When monoclinic Sn2Ge5Si5 [Pm, No. 6] is calculated with MACE-MPA-0 (machine-learned potential) (remark: without LO-TO splitting), the highest zone-center phonon frequency is 379 cm-1. When trigonal TaWS2Se2 [P3m1, No. 156] is calculated with rev-vdW-DF2, the density is 8.143 g/cm³, the mean distance to the nearest neighbour is 2.490 Å, the lattice constant a is 3.310 Å, the lattice constant c is 12.61 Å and the mean distance from the Ta site to its 6 nearest neighbours is 2.525 Å. When hexagonal HfMoS4 [P-6m2, No. 187] is calculated with DFT-LDA, the elastic constant C44 is 11.36 GPa. We ran GFN1-xTB (tight binding) on rhombohedral ScB4P5 [R3m, No. 160] and found that its volume is 13.4 Å³/atom. We ran DFT-LDA on orthorhombic CaAg [Cmcm, No. 63] ((001) biaxial strain, ε = +0.5%) and found that its volume is 24.9 Å³/atom. As measured, unstrained CaAg (Cmcm) has a volume of 27.22 Å³/atom (diffraction). We ran PBEsol+U on tetragonal ordered Sr0.5Ca0.5ZrO3 [P4/mmm, No. 123] and found that its calculated band gap is 3.30 eV. We ran GGA-PBE on trigonal HgS [P3121, No. 152] and found that its volume is 21.0 Å³/atom. When it is measured, the volume is 23.55 Å³/atom (diffraction). We ran GGA-PBEsol on orthorhombic Nd2NiO4 [Fmmm, No. 69] (at a pressure of 5 GPa) and found that its lattice constant a is 5.222 Å, its lattice constant b is 5.274 Å, its lattice constant c is 12.09 Å, its density is 8.204 g/cm³, its mean distance to the nearest neighbour is 2.048 Å and its shortest distance from Nd to its first shell of neighbours is 2.250 Å. When cubic CaAl2S4 [Fd-3m, No. 227] is calculated with r²SCAN, the volume is 21.1 Å³/atom. When monoclinic ordered W0.5Mo0.5N [Cc, No. 9] is calculated with GGA-PBE, the volume is 10.2 Å³/atom. We ran MACE-MPA-0 (machine-learned potential) on cubic LaIn3 [Pm-3m, No. 221] and found that its bulk modulus is 48 GPa. We ran PET-OMat-S (machine-learned potential) on tetragonal PbBiSbTe4 [I-4m2, No. 119] and found that its formation energy is -0.12 eV/atom. When tetragonal ordered CaCd0.5Zn0.5S2 [P4/mmm, No. 123] is calculated with GGA-PBE, the formation energy is -1.25 eV/atom. We ran GGA-PBE on tetragonal In4Ga2Sb3As3 [P-4m2, No. 115] (under uniaxial strain of +3% in the [110] direction) and found that its lattice constant a is 4.477 Å, its lattice constant c is 18.71 Å, its density is 5.268 g/cm³, its mean distance to the nearest neighbour is 2.681 Å, its shortest distance from Sb to its first shell of neighbours is 2.701 Å and its longest distance from Sb to its first shell of neighbours is 2.836 Å. When trigonal ordered MgS0.5Se0.5 [P3m1, No. 156] (at a pressure of 6 GPa) is calculated with mBJ, the mean electron effective mass is 0.32 m_e. When trigonal Ti3V3Al2C4 [P3m1, No. 156] is calculated with WC, the calculated band gap is 0.00 eV. When a two-dimensional crystal of ordered W0.5Mo0.5S1.25Se0.75 (uniaxial strain of +3.6% in the sheet plane, transverse to the shortest primitive vector) is calculated with DFT-LDA (remark: doubtful), the ionization energy is 5.51 eV. We ran rVV10 on SnZn3Se3Te [Pm] and found that its formation energy is -0.47 eV/atom. When monoclinic ScAl2B5As8 [Cm, No. 8] is calculated with r²SCAN, the volume is 17.2 Å³/atom. When trigonal S [P3221, No. 154] (at a pressure of 3 GPa) is calculated with revPBE+D3, the hole mass (harmonic mean over directions) is 0.494 m_e. We ran GGA-PBE on tetragonal Be [P42/mnm, No. 136] and found that its volume is 7.9 Å³/atom. Measurements on Be (P63/mmc) find a volume of 8.11 Å³/atom (diffraction). When Ag6SiMoO8 [R3] (+0.75% biaxial strain in the (10-10) plane) is calculated with GGA-PBE, the lattice constant c is 10.17 Å, the density is 5.880 g/cm³, the mean distance to the nearest neighbour is 1.898 Å, the shortest distance from O to its first shell of neighbours is 1.663 Å, the longest distance from O to its first shell of neighbours is 1.806 Å and the strain normal to the (10-10) plane is -1.111 %. When a two-dimensional crystal of ordered NbSeS0.5Te0.5 (uniaxial strain of +2% in the sheet plane, transverse to the shortest primitive vector) is calculated with GGA-PBEsol, the density of states within about 0.2 eV of the Fermi level is 0.868 states/eV per atom, the energy relative to the unstrained cell is 3.333 meV/atom and the uniaxial stress, positive in tension is 1.625 N/m. When monoclinic ordered Mg0.5Zn0.5WO4 [P2, No. 3] (+3% (001) biaxial strain, out-of-plane dimension fixed) is calculated with GGA-PBE, the mean distance to the nearest neighbour is 1.899 Å, the shortest distance from W to its first shell of neighbours is 1.811 Å and the longest distance from W to its first shell of neighbours is 2.199 Å.